Simulation summary

Within r²SCAN, the (110) rocksalt europium(II) oxide surface (film thickness 5.3 Å) (remark: doubtful: it includes the strain energy of another functional's geometry) is found to have an E_surf of 1.3 J/m2.
the (001) Sn2Au surface (I4/mmm) (film thickness 6.5 Å) was studied in GGA-PBEsol, where its density of states within about 0.2 eV of the Fermi energy equals 0.505 states/eV per atom.
Within GGA-PBEsol, a neutral P vacancy (site 3 of 7) in Ga4Al4P7As (P3m1) (48-atom cell, from the pure elements) (remark: doubtful) is found to have an E_f of 3.4 eV.
Within GGA-PBE, a neutral Ta monovacancy (V(Ta)) in M'-yttrium tantalate (24-atom host supercell) is found to have a total spin moment per cell of 5 μ_B and a maximum site-projected spin moment of 1.024 μ_B.
A neutral native Cd interstitial (Cd(i)) in CdZnMg5Se7 (Imm2) (28-atom host supercell, chemical potentials taken from the elemental phases) was studied in PET-MAD-S 1.6 (machine-learned potential), where its E_f equals 2.0 eV.
Neutral Sn on the Cd site (Sn(Cd)) in CdB4Sn (Pmmm) (24-atom host supercell) was studied in r²SCAN, where its avg. 1NN radial relaxation around the defect (+ outward, − inward) equals 0.023 Å and its maximum host-atom displacement equals 0.034 Å.
Sn substituting for Sb in CsHgSb (P63/mmc) (12.5% Sn) was studied in r²SCAN, where its total spin moment per cell equals 0.999 μ_B and its maximum site-projected spin moment equals 0.296 μ_B.
A neutral Se monovacancy (V(Se)) (next to 4 Cd) in ZnCdSe2 (P3m1) (32-atom host supercell) was studied in RPBE, where its calculated widest band gap in the vicinity of the Fermi level equals 1.354 eV and its calculated HOMO-LUMO energy gap ΔEHL equals 1.354 eV. Measurements on undoped ZnCdSe2 (alloy, F-43m) find a band gap of 2.1 eV (experimental value quoted from Adachi's 2009 compilation).
ZnMg3Cl8 (P1) was studied in SevenNet-l3i5 (machine-learned potential), where its G_VRH equals 3.41 GPa, its VRH Young's modulus equals 8.20 GPa, its highest phonon frequency at q = 0 for the cell used in the calculation equals 350.7 cm^-1, its energy relative to the composition-weighted average of ZnCl2 and MgCl2 in their Pna21 forms equals 1.724 meV atom⁻¹, its polycrystalline Poisson's ratio ν (Hill average) equals 0.201 and its longitudinal wave speed cL in a polycrystal equals 2.248 km/s.
Within GGA-PBE, the (11-20) hexagonal lithium phosphide surface (film thickness 8.5 Å) is found to have a conduction band minimum below the vacuum level of 3.0 eV.
Within GGA-PBEsol, Tl3AsSe2S (Cm) is found to have a heat of formation of -0.3 eV atom⁻¹.
HfMn3Fe3Si4Ge2 (P1) was studied in GGA-PBEsol (remark: not the ground state), where its volume per atom equals 12 Å^3/atom.
Within GGA-PBE, the (001) rutile germania surface (P4_2/mnm) (film thickness 5.8 Å) is found to have a conduction band minimum below the vacuum level of 5.6 eV.
A free-standing 2D crystal of iron(II) selenide (P4/nmm) (3-layer) was studied in vdW-DF-C09 (remark: doubtful), where its work function Φ equals 4.5 eV. Measurements on FeSe (P4/nmm) find a work function of 5.05 eV (on the (001) face, by laser photoemission, on a cleaved crystal).
Within r²SCAN, a La atom occupying a Gd lattice site (La(Gd)) in zincblende gadolinium monoxide (1-in-16 replacement) (remark: doubtful: it includes the strain energy of another functional's geometry) is found to have a substitution energy of 0.0 eV.
Within PBE+D3(BJ), edgarbaileyite (Hg6Si2O7) is found to have a heat of formation of -1.3 eV atom⁻¹.